Simulation summary

Compound	System	Method	Calculated smallest direct gap [eV]	lab value
cubic potassium tantalate	(110) plane strained biaxially by -0.5%	r2SCAN-L	2.954	unstrained KTaO3 (Pm-3m): smallest direct gap = 4.15 eV (295 K, spectroscopic ellipsometry)